Computed values

At the GGA-PBEsol level, MgLa₂TiO₆ [P2₁/c, #14] shows a calculated band gap of 3.27 eV.
At the HSE06@PBE level, ZnCdHg10Te12 [P1] shows a calculated band gap of 0.75 eV.
According to GLLB-SC, a two-dimensional crystal of Ge₂SSe [P2₁/m, #11] (1-layer) has a calculated band gap of 2.13 eV. In experiments on bulk Ge2SSe (alloy, Pnma), the band gap is 1.38 eV (polarised absorption and photoreflectance).
According to GGA-PBEsol, the (112̄0) face of lutetium fluoride (LuF₃) [P3̄m1, #164] (7.7-Å-thick slab) has a calculated band gap of 6.20 eV.
According to GGA-PBEsol, AuAg₃(112̄0) [R3̄m, #166] (5.8-Å-thick slab) has a calculated band gap of 0.00 eV.
According to PBE+D4, the (110) face of copper(II) selenide (CuSe) [F4̄3m, #216] (3.8-Å-thick slab) has a calculated band gap of 0.00 eV.
At the r2SCAN meta-GGA level, the (10-10) surface of SrCa2F6 [P-3m1] (6.8 Å film) shows a calculated band gap of 6.74 eV.
According to GGA-PBE, InGaN₂(010) [Pmc2₁, #26] (5.9-Å-thick slab) has a calculated band gap of 0.86 eV. As measured, In0.5Ga0.5N (alloy, wurtzite, P63mc) has a band gap of 1.75 eV (film, 295 K, optical absorption).
At the r²SCAN+rVV10 level, 4H-tin disulfide [P6₃mc, #186] shows a calculated band gap of 1.35 eV. When it is measured, the band gap is 2.22 eV (4-layer polytype, optical absorption).
At the PBE+D3(BJ) level, a two-dimensional crystal of Cu₂STe [P4mm, #99] (1-layer) shows a calculated band gap of 0.00 eV.
According to HSE06 hybrid DFT, wurtzite GaAs [P63mc] has a calculated band gap of 1.46 eV. In the lab, GaAs (phase not stated) shows a band gap of 1.43 eV (E0 gap).
At the WC level, PtSn₄(110) [Ccce, #68] (11.2-Å-thick slab) shows a calculated band gap of 0.00 eV. Measurements on bulk PtSn4 (orthorhombic PtSn4 type, Ccce) find a band gap of 0 eV (metallic, no gap).
At the PBE0@PBE level, InAlSb₂ [R3m, #160] shows a calculated band gap of 1.38 eV.
According to GGA-PBEsol, a film with its surfaces parallel to the (112̄0) planes of bismuth (Bi) (around 12 angstroms thick, outermost bismuth swapped out for tin) has a calculated band gap of 0.00 eV.
According to WC, the (11-20) surface of Al2AsSb [R3m] (10.4 Å film) has a calculated band gap of 0.41 eV.
At the DFT-LDA level, orthorhombic GeS [Pnma] shows a calculated band gap of 0.66 eV. Experimentally, it has a band gap of 1.59 eV (single crystal, room-temperature absorption).